Calculated properties

- tetragonal Mg2(SO4)S (space group I4_1/amd, tetragonal): r²SCAN+rVV10 ΔHf -1.79 eV per atom
- hexagonal LuMnC2 (space group P6_3/mmc, hexagonal), double counting: fixed, bands: r2scan, kelvin: 600: r²SCAN+DMFT at 600 K with a fixed double counting, paramagnetic DMFT-calculated electronic gap of the paramagnet 0.0 eV, maximum persistent local moment μ_loc (one Cartesian component, paramagnetic DMFT) 1.10 Bohr magnetons, largest DMFT instantaneous on-site magnetic moment (z component) 2.19 Bohr magnetons
- triclinic ZnCrO3 (space group P-1, triclinic): r²SCAN+U magnetic moment 0.40 Bohr magnetons per atom
- monoclinic Sr4Y4Mn2Fe2GaZr3O24 (space group Cc, monoclinic): r2SCAN atomic volume 12.2 Å3/atom
- BaCu2Si2O7 (space group Pnma): HSE06 calculated lowest direct bandgap 4.23 eV
- monoclinic CoGe2S4 (space group C2, monoclinic): r2SCAN shear modulus 13 GPa, Young's modulus 35 GPa
- triclinic Ga2B (space group P-1, triclinic): r2SCAN calculated electronic band gap 0.00 eV
- monoclinic AgO (space group P2_1/c, monoclinic): HSE06 calculated electronic band gap 0.87 eV; vs lab value: band gap = 1.1 eV (upper end of a quoted experimental range)
- rhombohedral NdHfAl2 (space group R-3m, rhombohedral): r2SCAN (remark: 4f moments left out) largest atomic magnetic moment 0.29 Bohr magnetons, magnetic polarization J 0.01 T, absolute spin polarisation at the Fermi level 3 %, magnetic energy difference ΔE = E_other − EFM (lowest-energy other order) 17 meV per magnetic atom
- triclinic ScPS4 (space group P-1, triclinic): r²SCAN+rVV10 atomic volume 22.0 Å3/atom
- tetragonal Zn3MnVN4 (space group P-4, tetragonal): r2SCAN density ρ 5.60 g cm⁻³, E_compound − E_competing phases 93 meV atom⁻¹, E_coh 3.93 eV per atom, Fermi-level density of states 0.15 per eV per atom
- trigonal ZnBe5N4 (space group P3m1, trigonal): r2SCAN shear modulus 142 GPa, Young's modulus 347 GPa
- monoclinic Ti2BC(20-3) slab (space group C2/m, monoclinic): r2SCAN surface energy per unit area 2.42 J/m²
- perovskite CuSeO3 (space group Pnma, orthorhombic): r²SCAN+U+rVV10 largest atomic magnetic moment 0.71 Bohr magnetons, magnetic polarization J 0.20 T, magnetic energy difference ΔE = E_other − EFM (lowest-energy other order) 3 meV per magnetic atom; vs lab value: saturation moment per atom = 0.14 μB (powder, magnetometry); CuSeO3 (monoclinic, P21/c): ordered moment = 0.73 μB (for Cu, 1.5 K, neutron diffraction)
- triclinic La2SbO5 (space group P1, triclinic): the learned potential PET-MAD, at its own relaxed structure and not DFT's volume after relaxation with a machine learning potential 16.46 Å3/atom, formation energy ΔEf with structures relaxed and evaluated by a machine-learned interatomic potential -2.909 eV per atom, MLIP energy above competing phases (MLIP-relaxed structures) 86 meV atom⁻¹
- Hf2Ti3Co8In3 (space group Pm-3m): r2SCAN shear modulus 86 GPa, Young's modulus 218 GPa
- hexagonal NiMo2N3 (space group P6_3/mmc, hexagonal): r2SCAN ΔHf -0.33 eV per atom
- hexagonal FeNi3(20-21) slab (space group P6_3/mmc, hexagonal): r2SCAN surface energy per unit area 2.43 J/m²
- orthorhombic In2SiTe5 (space group C222_1, orthorhombic): r²SCAN+rVV10 atomic volume 34.7 Å3/atom
- HP3-SiS2: r²SCAN+rVV10 ΔHf -0.75 eV per atom; vs lab value: SiS2 (Ibam): formation enthalpy = -250.6 kJ/mol, or -0.8658 eV/atom (298 K)
- orthorhombic Pd2Ir2S5 (space group Pbcn, orthorhombic): r²SCAN+rVV10 atomic volume 17.1 Å3/atom
- monoclinic W2MoO7 (space group P2_1/c, monoclinic): r²SCAN+U+rVV10 ΔHf -2.08 eV per atom
- Fr2SrCdAt6 (space group I4/m), (110) surface: r²SCAN+rVV10 surface energy per unit area 0.20 J/m²
- rhombohedral Y3CuAs2O2 (space group R3m, rhombohedral): r²SCAN+rVV10 magnetic moment 0.00 Bohr magnetons per atom
- trigonal Y3AlSb4 (space group P3m1, trigonal), non-spin-polarized: r²SCAN+rVV10 calculated electronic band gap 0.00 eV
- rhombohedral BaCe2O2N2 (space group R-3m, rhombohedral): r2SCAN density ρ 6.84 g cm⁻³, E_compound − E_competing phases 105 meV atom⁻¹, E_coh 5.92 eV per atom
- hexagonal MnRu3 (space group P6_3/mmc, hexagonal): r2SCAN largest atomic magnetic moment 3.27 Bohr magnetons, magnetic polarization J 0.25 T, absolute spin polarisation at the Fermi level 4 %, magnetic energy difference ΔE = E_other − EFM (lowest-energy other order) 167 meV per magnetic atom
- orthorhombic Ba5SrAuScHf2Ti2O18 (space group Imm2, orthorhombic): HSE06 calculated electronic band gap 2.58 eV
- monoclinic Ni4V4SbTe7 (space group Pm, monoclinic): r²SCAN+rVV10 density ρ 6.97 g cm⁻³, E_compound − E_competing phases 63 meV atom⁻¹, E_coh 4.10 eV per atom, Fermi-level density of states 0.66 per eV per atom
- rhombohedral SnBi2 (space group R-3m, rhombohedral): r²SCAN+rVV10 magnetic moment 0.00 Bohr magnetons per atom
- Ca2MoO5 (space group P21/c), no spin: r2SCAN atomic volume 14.3 Å3/atom
- monoclinic Y2MgAl4TiO12 (space group Pm, monoclinic): HSE06 calculated electronic band gap 4.40 eV